Computed values

[r²SCAN+D3(BJ)] PtS4Ta in P2/m, at 0.5 GPa: volume = 19.6 Å³/atom
[PET-MAD-S 1.6 (machine-learned potential)] wurtzite-derived Mg2N3P: formation energy per atom = -1.16 eV/atom
[DFT (PBEsol)] brownmillerite In2O5Sr2, -1.5% uniaxial strain along [010]: volume = 15.3 Å³/atom; vs observed: unstrained In2O5Sr2 (Ima2): volume 15.46 Å³/atom (diffraction)
[AK13] beta-SnSe in Cmcm: me* = 0.23 m0
[r²SCAN+D3(BJ)-ATM] SSe3Sn2 in Cm, Cm order with 46% unlike pairs: volume = 32.4 Å³/atom
[PBEsol+D3(BJ)+SOC] InPt2Y2 in P4/mbm, +3% biaxial strain in the (001) plane (remark: doubtful): DOS near EF (about ±0.2 eV) = 0.517 states/eV per atom
[optPBE-vdW] C14H4I6N4 in P-1: volume = 19.2 Å³/atom
[r2SCAN meta-GGA] SrPdSb in P63/mmc: elastic stiffness c33 = 64.83 GPa, elastic stiffness c44 = 24.28 GPa, Poisson's ratio from the Hill-averaged bulk and shear moduli = 0.343, polycrystalline longitudinal sound velocity = 3.701 km/s, polycrystalline transverse sound velocity = 1.811 km/s, elastic Debye temperature θD = 200.9 K
[DFT (PBEsol)] IrCu6 in C2/m (remark: without LO-TO splitting): highest optical phonon frequency at Γ = 250 cm^-1
[PBEsol+DMFT] Mg2Ni3Si in R-3m, -1% uniaxial strain along [0001]: maximum dynamically screened moment of a d shell in the paramagnetic state = 0.037 μB, max. instantaneous d moment = 0.924 μB, quasiparticle mass renormalization = 1.208
[SevenNet-0 (machine-learned potential)] CuLiMgSSnTe3 in P1: formation energy per atom = -0.58 eV/atom
[HISS] Cu4Zn3 in Immm: calculated VBM–CBM gap = 0.00 eV
[r²SCAN+rVV10] As2Ni5Sn in Immm: formation energy per atom = -0.24 eV/atom
[vdW-DF3-opt1] AlO3Sn in P-31m: me* = 0.32 m0
[HSE06 hybrid DFT] MoP2 in C2/m, -1.2% uniaxial strain along [001]: calculated VBM–CBM gap = 0.00 eV; vs observed: unstrained MoP2 (orthorhombic Cmc21): band gap 0 eV (metallic, no gap)
[BEEF-vdW] BiPt6Sc in P4/mmm: volume = 17.4 Å³/atom